Simulation summary

cubic CoSe2 [Pa-3] by DFT (r2SCAN) -> a-axis lattice constant 5.886 angstrom; vs experiment: a = 5.859 Å
FeRh2Sn [I4/mmm, tetragonal] by rev-vdW-DF2 -> formation enthalpy -0.27 eV atom⁻¹
BiITe [P3m1, trigonal] by PBE0 -> a-axis lattice constant 4.382 angstrom, unit cell dimension c 7.419 angstrom; vs experiment: a = 4.31, c = 6.83 Å (CdI2 type (C6))
Tb4GaSbS9 [Aea2] by B3LYP (remark: 4f levels left out) -> calculated Eg (direct) 3.57 eV; vs experiment: band gap = 2.44 eV (orthorhombic)
NbPt3 [P21/m] by AM05 -> a-axis lattice constant 4.860 angstrom, b lattice parameter 5.527 angstrom, unit cell dimension c 9.261 angstrom, ∠(a, c) 100.68 °; vs experiment: b = 5.537 Å (on the paper's own axes)
LaO4V [P21/c, monoclinic] by RPBE (remark: the highest of several in any direction) -> zone-center LO phonon frequency 887 1/cm
Pb [Fm-3m] by BEEF-vdW -> longitudinal sound speed cl 2.21 km/s, transverse sound velocity 1.03 km/s, Debye temperature 106 K; vs experiment: longitudinal speed of sound = 2160 m/s (293 K), transverse speed of sound = 700 m/s (293 K), Debye temperature = 86 K (bulk metal)
orthorhombic Ruddlesden–Popper La4Ni3O10 [Cmce, orthorhombic] by HSEsol -> calculated band gap 0.00 eV
CaGeO3 perovskite [Pnma, orthorhombic] by revTPSS -> bulk modulus B 185 GPa; vs experiment: bulk modulus = 198 GPa (perovskite, isotropic aggregate)
AgInTe2 [I-42d] by B3LYP -> a-axis lattice constant 6.661 angstrom, unit cell dimension c 13.063 angstrom; vs experiment: a = 6.42, c = 12.59 Å (chalcopyrite, 298 K)
orthorhombic LaScO3 [Pnma], on the r2SCAN structure by HISS -> calculated Eg (direct) 6.78 eV; vs experiment: band gap = 6.0 eV (onset of optical conductivity)
D022 Al3Nb by OFR2 -> formation enthalpy -0.45 eV atom⁻¹
Cs2CdSn3Se8 [P212121] by PBE0 -> calculated Eg (direct) 3.02 eV; vs experiment: band gap = 2.16 eV (orthorhombic)
rhombohedral Sb by B3LYP (remark: it relaxed far from the starting structure) -> calculated Eg (direct) 2.36 eV
CsCl-type AlCo by OFR2 -> shear modulus of a randomly oriented polycrystal 134 GPa, E_iso 329 GPa, Poisson's ratio of a randomly oriented polycrystal 0.223, C11 337 GPa, C12 129 GPa, C13 129 GPa; vs experiment: Young's modulus = 294 GPa (B2)
orthorhombic S2Si [Ibam, orthorhombic] by PBE0 -> calculated band gap 5.01 eV
NdFeO3 [Pnma] by optB88-vdW -> formation enthalpy -2.64 eV atom⁻¹; vs experiment: formation enthalpy = -1358 kJ/mol (298.15 K, solid-state electrochemical cells and DSC)
BaLa2ZnO5 [I4/mcm] by RPBE (remark: of the electrons alone, at long wavelengths) -> refraction index 2.18, optical birefringence 0.0230
RbBO2 [R-3c] by PET-OMATPES (a learned potential that was trained on r²SCAN), at its own relaxed structure and not DFT's -> formation enthalpy -2.46 eV atom⁻¹; vs experiment: formation enthalpy = -971 kJ/mol (298 K)
cubic CdF2, with r2SCAN cell and atomic positions by HSE06, changed by as much as spin-orbit coupling changes the semilocal one -> calculated band gap 5.20 eV; vs experiment: band gap = 8.0 eV (approximate)
TaNi3 [P21/m] by DFT (r2SCAN) -> a-axis lattice constant 4.500 angstrom, b lattice parameter 5.073 angstrom, unit cell dimension c 8.562 angstrom, ∠(a, c) 100.86 °; vs experiment: a = 4.532, b = 5.125, c = 8.632 Å (quoted cell, on the paper's own axes)
KBiSe2 [R-3m] by r²SCAN0 -> calculated Eg (direct) 2.94 eV; vs experiment: KBiSe2 (alloy, Fm-3m): band gap = 0.84 eV (diffuse reflectance)
MgAgAs-type ErPdSb by PBE+D3 -> bulk modulus B 101 GPa
CdEuGeS4 [Ama2, orthorhombic] by vdW-DF3-opt2 (remark: in its own antiferromagnetic order) -> magnetization M 0.00 μB/atom
skutterudite As3Co by vdW-DF3-opt2 -> bulk modulus B 118 GPa; vs experiment: bulk modulus = 101 GPa (skutterudite)
gray As by MS2, Reuss's bound, as under hydrostatic pressure -> bulk modulus B 40 GPa; vs experiment: bulk modulus = 41.2 GPa (single crystal, single-crystal X-ray diffraction in helium at room temperature)
TiRh [P4/mmm] by r²SCAN+D4 -> Ti spin magnetic moment ms 0.27 μ_B
antifluorite K2S, based on the r²SCAN-rVV10 crystal structure by B3LYP -> calculated band gap 3.72 eV
rutile F2Mn by PBE+D3 (remark: D3 may have made this false) -> ε∞ 2.90; vs experiment: electronic permittivity = 2.25 (rutile, single crystal, along c, infrared reflectivity)
zinc blende AlN by hybrid DFT (HSE06) -> formation enthalpy -1.49 eV atom⁻¹; vs experiment: AlN (P63mc): formation enthalpy = -80 kcal/mol, or -1.73 eV/atom (291 K)
Nb5Ge3 [I4/mcm] by hybrid DFT (HSE06) -> volume 16.4 Å³/atom
BN [F-43m] by optB86b-vdW -> a-axis lattice constant 3.622 angstrom; vs experiment: a = 3.616 Å (c-BN, 298 K, X-ray structural analysis)